When Al2In2PAsSb2 (Cm) (-1.5% uniaxial strain along [100]) is calculated with MACE-MPA-0 (machine-learned potential), the volume is 28 Å³ per atom.
We ran PBEsol on ScTaAg (P4/nmm) and found that its volume is 19 Å³ per atom.
When BP (P6_3/mmc) (at p = 2 GPa) is calculated with HSE12s, the volume is 10 Å³ per atom. Experiment gives BP (F-43m) at ambient pressure a volume of 11.68 Å³/atom (diffraction).
We ran PBEsol on MoCuZn (P4mm) and found that its volume is 13 Å³ per atom.
When TiNi5Sb (P4/mmm) is calculated with PET-OMat-S (machine-learned potential), the volume is 13 Å³ per atom.
We ran HSE06 on Hf2ZrTiO8 (Cmm2) and found that its volume is 12 Å³ per atom.
We ran r2SCAN on Mn5Al2 (R-3m) (remark: doubtful) and found that its volume is 14 Å³ per atom.
We ran MACE-MPA-0+D3(BJ) (machine-learned potential) on Sn3GeS2Se6 (P3m1) (-0.8% biaxial strain in the (0001) plane) and found that its volume is 24 Å³ per atom.
We ran TM on Na2TiCrSe4 (P2/m) and found that its volume is 21 Å³ per atom.
When Cu3Ge (Pm-3m) is calculated with HSE06, the volume is 13 Å³ per atom.
When Mn2FeSn (F-43m) is calculated with HSE06, the volume is 17 Å³ per atom.
We ran PBEsol on MgCu2SnTe4 (I-4) and found that its volume is 29 Å³ per atom.